## Cu4O3 (I41/amd), +2.4% biaxial strain in the (001) plane
DFT (LDA) results
lattice parameter a: 5.868 Å
c: 9.457 Å
ρ: 6.163 g cm⁻³
average nearest-neighbor distance: 1.840 Å
minimum first-shell coordination distance d_min of O: 1.808 Å
distance from O to its farthest first-shell neighbor: 1.966 Å
experiment: unstrained Cu4O3 (I41/amd): a = 5.837, c = 9.932 Å (diffraction); unstrained Cu4O3 (paramelaconite, tetragonal, I41/amd): density 6.04 g/cm³

## ordered Hf0.5Ti0.5O2 (C2/m), C2/m order with 25% unlike pairs
DFT-PBE results
lattice parameter a: 10.96 Å
unit-cell parameter b: 3.966 Å
c: 7.751 Å
ρ: 6.110 g cm⁻³
average nearest-neighbor distance: 1.960 Å
cell angle beta (conventional cell): 110.5 deg
experiment: Hf0.5Ti0.5O2 (Pbcn): density 7.21 g/cm³

## EuSmCo5Zn2 (R-3m)
PBE+U results
lattice parameter a: 5.142 Å
c: 36.97 Å

## TaSiC2 (P63mc), at 5 GPa
DFT-PBEsol results
lattice parameter a: 3.178 Å
c: 10.88 Å
ρ: 8.133 g cm⁻³
average nearest-neighbor distance: 1.940 Å

## Al3B5C (Amm2)
DFT-PBE results
lattice parameter a: 3.503 Å
unit-cell parameter b: 2.930 Å
c: 15.26 Å
ρ: 3.116 g cm⁻³
average nearest-neighbor distance: 1.914 Å
minimum first-shell coordination distance d_min of Al: 2.349 Å

## ordered Hf0.25Ti0.75O2 (Cm)
DFT-PBEsol results
lattice parameter a: 12.46 Å
unit-cell parameter b: 3.810 Å
c: 6.644 Å
ρ: 4.959 g cm⁻³
average nearest-neighbor distance: 1.880 Å
cell angle beta (conventional cell): 107.1 deg

## Pb6S5Se (P-3m1)
DFT-PBEsol results
lattice parameter a: 4.197 Å
c: 20.56 Å
ρ: 7.848 g cm⁻³
average nearest-neighbor distance: 2.961 Å

## TiNb2N3 (C2/m)
DFT-PBEsol results
lattice parameter a: 10.19 Å
unit-cell parameter b: 3.040 Å
c: 8.650 Å
ρ: 7.550 g cm⁻³
average nearest-neighbor distance: 2.129 Å
cell angle beta (conventional cell): 115.1 deg

## FeSnP2O8 (P21/m)
PBE+U results
lattice parameter a: 5.021 Å
unit-cell parameter b: 6.063 Å
c: 10.09 Å
cell angle beta (conventional cell): 91.00 deg

## KNiTlF6 (Imma)
PBE+U results
lattice parameter a: 7.560 Å
unit-cell parameter b: 8.019 Å
c: 10.74 Å

## ZrGeSiO6 (P2)
DFT-r2SCAN results
lattice parameter a: 5.313 Å
unit-cell parameter b: 6.124 Å
c: 5.652 Å
ρ: 2.919 g cm⁻³
average nearest-neighbor distance: 1.693 Å
cell angle beta (conventional cell): 117.0 deg

## CrWMoO9 (P2/m)
DFT-PBEsol results
lattice parameter a: 7.165 Å
unit-cell parameter b: 3.744 Å
c: 7.174 Å
ρ: 4.663 g cm⁻³
average nearest-neighbor distance: 1.843 Å
cell angle beta (conventional cell): 118.3 deg

## Ru2Rh (Cmcm), -0.8% uniaxial strain along [100]
DFT-r2SCAN results
lattice parameter a: 2.684 Å
unit-cell parameter b: 14.11 Å
c: 4.293 Å
ρ: 12.46 g cm⁻³
average nearest-neighbor distance: 2.643 Å
minimum first-shell coordination distance d_min of Rh: 2.643 Å

## ordered Hf0.5Zr0.5GeO4 (P422), +2.4% biaxial strain in the (001) plane
DFT-PBEsol results
lattice parameter a: 5.220 Å
c: 4.624 Å
ρ: 7.155 g cm⁻³
average nearest-neighbor distance: 1.868 Å
minimum first-shell coordination distance d_min of Ge: 1.798 Å
distance from Ge to its farthest first-shell neighbor: 1.798 Å

## Si3C (R3m), at 10 GPa
DFT-PBEsol results
lattice parameter a: 3.183 Å
c: 17.98 Å
ρ: 3.039 g cm⁻³
average nearest-neighbor distance: 1.976 Å
minimum first-shell coordination distance d_min of Si: 1.876 Å
distance from Si to its farthest first-shell neighbor: 2.297 Å

## TaNb2TiCo8 (P3m1), +0.5% uniaxial strain along [0001]
DFT-PBE results
lattice parameter a: 4.747 Å
c: 7.741 Å
ρ: 9.740 g cm⁻³
average nearest-neighbor distance: 2.487 Å
minimum first-shell coordination distance d_min of Ti: 2.759 Å
distance from Ti to its farthest first-shell neighbor: 2.903 Å

## CuInW2O8 (C2/c)
DFT-PBEsol results
lattice parameter a: 9.544 Å
unit-cell parameter b: 11.63 Å
c: 4.979 Å
ρ: 8.101 g cm⁻³
average nearest-neighbor distance: 1.899 Å
cell angle beta (conventional cell): 91.62 deg
experiment: a = 9.658, b = 11.65, c = 4.986 Å (X-ray diffraction, on the paper's own axes)

## ordered SrGa1.5Al2.5 (P2), at 2 GPa
DFT-PBEsol results
lattice parameter a: 6.138 Å
unit-cell parameter b: 6.157 Å
c: 6.249 Å
ρ: 4.168 g cm⁻³
average nearest-neighbor distance: 2.714 Å
minimum first-shell coordination distance d_min of Sr: 3.272 Å

## Cs2AgCrCl6 (P-3m1)
DFT-PBE results
lattice parameter a: 7.378 Å
c: 6.642 Å
ρ: 3.385 g cm⁻³
average nearest-neighbor distance: 2.678 Å
minimum first-shell coordination distance d_min of Cl: 2.384 Å
distance from Cl to its farthest first-shell neighbor: 2.384 Å

## HfTiSi4 (Amm2), -1.2% biaxial strain in the (010) plane
DFT-PBE results
lattice parameter a: 3.573 Å
unit-cell parameter b: 3.643 Å
c: 13.96 Å
ρ: 6.189 g cm⁻³
average nearest-neighbor distance: 2.529 Å
minimum first-shell coordination distance d_min of Hf: 2.668 Å

## GaAlN2 (P3m1), +2% biaxial strain in the (0001) plane
DFT-PBE results
lattice parameter a: 3.237 Å
c: 10.17 Å
ρ: 4.487 g cm⁻³
average nearest-neighbor distance: 1.939 Å
minimum first-shell coordination distance d_min of Al: 1.911 Å
distance from Al to its farthest first-shell neighbor: 1.950 Å

## calcite-type InBO3
DFT-PBEsol results
lattice parameter a: 4.856 Å
c: 15.45 Å
ρ: 5.484 g cm⁻³
average nearest-neighbor distance: 1.540 Å
minimum first-shell coordination distance d_min of B: 1.383 Å
distance from B to its farthest first-shell neighbor: 1.383 Å
experiment: a = 4.78, c = 15.49 Å (G0_1 (calcite type))

## ordered WReS2Te0.5Se1.5 (Pm), at 0.5 GPa
PBE+D3(BJ) results
lattice parameter a: 5.603 Å
unit-cell parameter b: 3.210 Å
c: 12.53 Å
ρ: 9.086 g cm⁻³
average nearest-neighbor distance: 2.446 Å
minimum first-shell coordination distance d_min of Re: 2.361 Å

## TaWS2Se2 (P3m1), at 6 GPa
PBE+D3(BJ) results
lattice parameter a: 3.230 Å
c: 11.78 Å
ρ: 9.152 g cm⁻³
average nearest-neighbor distance: 2.458 Å
minimum first-shell coordination distance d_min of Se: 2.526 Å
distance from Se to its farthest first-shell neighbor: 2.556 Å